Simulation summary

1. hcp Li (P63/mmc), +1% uniaxial strain along [11-20]: optB88-vdW V/N 19.8 Å³/atom [expt.: unstrained Li (P63/mmc): volume 21.34 Å³/atom (78 K, diffraction)]